- Ga2Al3PBi4 (R3m): r²SCAN+D3(BJ)+SOC (remark: doubtful: so small a gap may close between the k-points) calculated energy gap 0.0 eV
- tetragonal InGaBi2 (No. 115): r²SCAN+rVV10 near-Fermi-level density of states (DOS, window half-width ≈ 0.2 eV) 0.068 states/eV per atom
- hexagonal PdCu6Ge (No. 187): r²SCAN-L (remark: doubtful: it includes the strain energy of another functional's geometry) enthalpy of formation 0.0 eV/atom
- Pb2HfTiO6 (R3): LAK me* 0.93 m_e
- tetragonal SrMgAgSn2 (No. 119), [001] axis strained uniaxially by +1.5%: HSE03 V/N 27 Å3/atom
- tetragonal HfZr4Cu (No. 123): SOGGA near-Fermi-level density of states (DOS, window half-width ≈ 0.4 eV) 1.085 states/eV per atom
- V5MoSi2 (P-4m2): HSE06 (remark: doubtful: the average over energy may be far from the value at the Fermi level itself, and can even change the other way) near-Fermi-level density of states (DOS, window half-width ≈ 0.2 eV) 0.904 states/eV per atom
- trigonal TiReS3Se (No. 156): r²SCAN+D3(BJ) lowest optical phonon frequency at Γ (imaginary shown as negative) 32.57 cm⁻¹
- rhombohedral Ag2TeCl6 (No. 148): LDA enthalpy of formation -0.7 eV/atom
- monoclinic VNi (No. 10): LDA (remark: doubtful: it includes the strain energy of another functional's geometry) enthalpy of formation -0.2 eV/atom
- rhombohedral Ca2Ag3Au (No. 166): vdW-DF-C09 enthalpy of formation -0.4 eV/atom
- tetragonal Cu2InGaTe4 (No. 121): HSE06 calculated minimum direct band gap 0.818 eV; vs experimental value: Cu2InGaTe4 (alloy, I-42d): band gap = 1.27 eV (film, optical absorption)
- orthorhombic MgZn6O7 (No. 44): MACE-MPA-0 (machine-learned potential) V/N 12 Å3/atom
- monoclinic Co8SnGe (No. 12): MACE-MPA-0 (machine-learned potential) K0 124 GPa
- Cs2Sn2PSb (P3m1): SOGGA11 enthalpy of formation -0.1 eV/atom
- GaPbIO6 (P312), -0.5% biaxial strain in the (0001) plane: r2SCAN perpendicular strain ε⊥ along the (0001) normal 0.512 %
- trigonal Li2Nb2Se3S (No. 156), [11-20] axis strained uniaxially by -3%: PET-OMAD-S+D3(BJ) (machine-learned potential) strain energy Es 6.702 meV per atom, uniaxial stress (tension positive) -4.512 GPa
- α-Ga4GeO8 (No. 12): r²SCAN+D3(BJ)-ATM direction-averaged optical dielectric constant 3.620, direction-averaged n(0) 1.903
- hexagonal GeSi3 (No. 187), (0001) biaxial strain, ε = -2%: r2SCAN perpendicular strain ε⊥ along the (0001) normal 0.618 %
- GaAl2P2Sb (I-4m2), at 2 GPa: DD-RSH-CAM calculated minimum direct band gap 1.716 eV
- rhombohedral ZnInF6 (No. 148): LDA (remark: doubtful: it includes the strain energy of another functional's geometry) enthalpy of formation -2.2 eV/atom
- W3Al5 (Pmmm), on the lattice of Nb3Al5: TPSS near-Fermi-level density of states (DOS, window half-width ≈ 0.2 eV) 0.708 states/eV per atom
- monoclinic Sr4MgCdP2As2 (No. 6): TASK me* 0.33 m_e
- BeNbOsGa (F-43m): CAM-B3LYP V/N 14 Å3/atom
- tetragonal CaSc2Pt3 (No. 123): PBEsol near-Fermi-level density of states (DOS, window half-width ≈ 0.2 eV) 0.541 states/eV per atom, orientationally averaged unscreened plasma frequency 6.285 eV, ħω_p,ab 6.447 eV, ωp ∥ c 5.946 eV, directionally averaged resistivity–mean free path product 9.496 10⁻¹⁶ Ω m², basal-plane ρλ 9.266 10⁻¹⁶ Ω m²
- orthorhombic ZrTi2Ag3Zn3In3 (No. 35): PBEsol+DMFT highest long-lived on-site d-electron moment in the paramagnetic (PM) phase 0.421 μ_B, highest instantaneous on-site magnetic moment of the d electrons 1.727 μ_B, m*/m_band 1.296
- La4SnGe3 (Cm), -3% biaxial strain in the (010) plane, other dimensions held: PBEsol lowest optical phonon frequency at Γ (imaginary shown as negative) 64.73 cm⁻¹
- Cs2LiInCl6 (Fm-3m), at 1 GPa: r2SCAN a-axis lattice constant 10.21 Å, volumetric mass density 3.743 g/cc, average nearest-neighbor distance ⟨dNN⟩ 2.747 Å, mean In-site bond distance (CN = 6) 2.524 Å
- monoclinic YAgS2 (No. 10): LDA enthalpy of formation -1.5 eV/atom
- tetragonal V3Mo5 (No. 123): HSE06 K0 261 GPa
- hexagonal LaAlSi (No. 187): MACE-MPA-0 (machine-learned potential) lowest optical phonon frequency at Γ (imaginary shown as negative) 102.2 cm⁻¹
- orthorhombic InAlGa2Sb4 (No. 38): r²SCAN+D4 V/N 30 Å3/atom